NiMn2O4 (Fd-3m): theory against experiment

Net moment: lab: 0.0943 μB (saturation moment per atom, cation distribution parameter y = 0.80); 0.25 μB (saturation moment per atom, spinel) | calculated: r²SCAN 0.857 μB/atom
Volume: lab: 10.77 Å³/atom (diffraction) | calculated: r²SCAN 10.42 Å³/atom